ordered In₀.₇₅Ga₀.₂₅As (P3m1), (11-20) surface plane, thickness t = 10.5 Å by HSE06 -> computed band gap 1.5 eV [lab value: bulk In0.75Ga0.25As (alloy, F-43m): band gap 0.57 eV (13 K, photoluminescence)]
D019 Mg3Y (P63/mmc), Mn substituting for Mg, 1 in 18 by r²SCAN -> density of states within about 0.4 eV of the Fermi level 0.700 states/eV per atom, spin polarisation near the Fermi level -0.78 %, net spin moment of the cell 3.66 μB, largest spin moment on one atom 4.473 μB
GeSn₂Te₄ (P-1) by r²SCAN -> lattice constant a 4.186 Å, lattice constant b 7.383 Å, lattice constant c 8.283 Å
PdTa (P4/nmm), (1 0 0) surface plane, thickness t = 4.9 Å by MS1 -> density of states within about 0.2 eV of the Fermi level 0.968 states/eV per atom
Ga6Se5S (Cm), sheet, 1 layer by LDA (remark: doubtful) -> electron affinity 4.1 eV
AgCuGa₂Se₄ (I-4) by PBEsol -> formation energy -0.4 eV per atom
Br₆CsFrMn₂ (P-6m2) by LDA+U+SOC (remark: not the ground state) -> net magnetic moment 1.0 μB per atom
Mg₂O₄V (Fd-3m), Nb replacing Mg, sublattice concentration 1/8 by mBEEF -> density of states within about 0.4 eV of the Fermi level 0.298 states/eV per atom, spin polarisation near the Fermi level 99.95 %, net spin moment of the cell 7 μB, largest spin moment on one atom 1.716 μB
Ag₂CuSe₄Sn (I-4) by LDA -> density of states within about 0.4 eV of the Fermi level 0.535 states/eV per atom
AlFe₉Ga₂ (P-3m1) by r²SCAN -> density of states within about 0.4 eV of the Fermi level 0.458 states/eV per atom, spin polarisation near the Fermi level -45.74 %, shear modulus (Hill average) 52.01 GPa, Young's modulus (Hill average) 141.6 GPa, largest spin moment on one atom 2.583 μB, energy of mixing from Fe3Ga and Fe3Al in the Pm-3m structure 1.403 meV/atom
Al₂La₅Ru₃ (I2₁3), neutral Al-site vacancy, 40 atoms per supercell, pure elements as reference by PBEsol -> formation energy 1.9 eV
Pb₆S₂Se₃Te (C2) by PBEsol -> formation energy -0.5 eV per atom
CaCd₂ (P6₃/mmc), Na replacing Ca, sublattice concentration 1/12 by optB88-vdW (remark: doubtful: it includes the strain energy of another functional's geometry) -> substitution energy 0.7 eV
Al₂As₂InSb (Pm), Ga replacing In (next to 3 As and 1 Sb), sublattice concentration 1/4 by PBEsol -> substitution energy -0.2 eV
P₂PdS₆ (C2), isolated sheet, thickness of 3 layers by LDA -> mean electron effective mass 0.58 electron masses
FeMo₄Nb₅ (P4/mmm), (1 0 1) surface plane, thickness t = 9.3 Å by PBEsol -> net magnetic moment 0.0 μB per atom
vacancy-ordered double perovskite Rb2ZrCl6 (Fm-3m), neutral Cl interstitial, 36-atom cell, from the pure elements by r2SCAN+D3(BJ) (remark: doubtful: it includes the strain energy of another functional's geometry) -> formation energy 1.0 eV
Nb₂Se₈TaW (Pmm2), neutral Nb-site vacancy (site 1 of 2), calculated in a cell of 48 atoms by rev-vdW-DF2 -> density of states within about 0.4 eV of the Fermi level 0.507 states/eV per atom
FrMnBr3 (P63/mmc), (10-10) surface, 13.2 Å film by HSE06 (remark: not the ground state) -> largest spin moment on one atom 4.651 μB
Ir₅Ti₆ (Cmmm), neutral Ir self-interstitial, 33-atom cell, Ir-rich growth conditions by r2SCAN+SOC (remark: doubtful: it includes the strain energy of another functional's geometry) -> formation energy -1.6 eV
BeO (P4₂/mnm), Fe replacing Be, sublattice concentration 1/16 by PBEsol -> net spin moment of the cell 4 μB, largest spin moment on one atom 3.409 μB, median energy of the optical transitions 12.62 eV
PtSiTa (P2₁/m) by SOGGA -> density of states within about 0.4 eV of the Fermi level 0.306 states/eV per atom
O₄WY (C2/c), Hf replacing Y, sublattice concentration 1/4 by r²SCAN -> lattice constant a 6.720 Å, lattice constant b 10.83 Å, lattice constant c 5.034 Å, mean distance from the doped site to its 8 nearest neighbours 2.231 Å, change in volume per atom -2.729 %
CuGaSn3O8 (Cm), neutral Sn vacancy (site 1 of 2), 26-atom cell, from the pure elements by rev-vdW-DF2 (remark: doubtful: it includes the strain energy of another functional's geometry) -> formation energy 5.4 eV